Calculated properties

According to DFT (LDA), ScPb₂AsO₆ (space group Fm3̄m) has a directional harmonic mean hole mass ⟨1/mh*⟩⁻¹ of 0.513 m_e.

According to DFT (LDA), Ga₄AlP₅ (space group R3m) (-0.75% isotropic strain within the (0001) plane) has a perpendicular strain ε⊥ along the (0001) normal of 0.368 %.

According to rev-vdW-DF2, Mo₂STe₃ (space group Imm2) (+1% (010) biaxial strain, out-of-plane dimension fixed) has an electron band mass of 0.64 m_e.

At the DFT (LDA) level, rhombohedral potassium niobate (space group R3m) shows a lowest zone-centre optic mode frequency (negative when imaginary) of 160.3 cm-1, a ⟨ε∞⟩ of 5.782, a static refractive index n(0) averaged over directions of 2.405 and a ne − no of -0.061. Measurements on KNbO3 (Amm2) find an electronic permittivity of 4.69, a refractive index of 2.2912 (single crystal, at 600 nm) and a size of the birefringence of 0.1478 (single crystal).

According to SevenNet-0 (machine-learned potential), BaPdS₂ (space group Imma) has a V/N of 23.2 Å³ per atom.

At the MACE-MPA-0 (machine-learned potential) level, LaAgBiSb (space group P4/nmm) (remark: without LO-TO splitting) shows an ω_max(Γ) of 123 cm-1.

According to PET-OMat-S (machine-learned potential), cuprite-type silver oxide (-1% isotropic strain within the (001) plane) (remark: without LO-TO splitting) has an ω_max(Γ) of 525 cm-1. As measured, unstrained Ag2O (Pn-3m) has a highest zone-centre phonon of 540 cm⁻¹ (powder, 300 K, far-infrared absorption).

According to DFT (LDA), wurtzite InSb (space group P63mc) (remark: doubtful) has a Hill-averaged shear modulus GH of 20.66 GPa, a modulus of elasticity (Hill average) of 54.05 GPa, an elastic modulus C11 of 76.70 GPa, an elastic modulus C12 of 37.72 GPa, an elastic modulus C13 of 25.45 GPa and an elastic modulus C33 of 92.59 GPa. When InSb (zincblende, F-43m) is measured, the shear modulus is 24.2 GPa (isotropic polycrystal average) and the Young's modulus is 61.9 GPa (isotropic polycrystal average).

At the DFT (PBEsol) level, AuNiPdSn (space group P3m1) (-3% isotropic strain within the (112̄0) plane) shows a perpendicular strain ε⊥ along the (112̄0) normal of 4.680 %.

According to DFT (PBE), ScBiFe₂O₆ (space group R3) (at a pressure of 3 GPa) has a net magnetic moment μ of 0.00 μ_B/atom.

According to DFT (PBEsol), a two-dimensional (2D) nanosheet of antimony telluride (Sb₂Te₃) (-1.6% uniaxial strain along the shortest lattice vector) has an EA of 4.19 eV.

According to SevenNet-0 (machine-learned potential), SnSi₃C₄ (space group R3m) has a lowest zone-centre optic mode frequency (negative when imaginary) of 41.56 cm-1.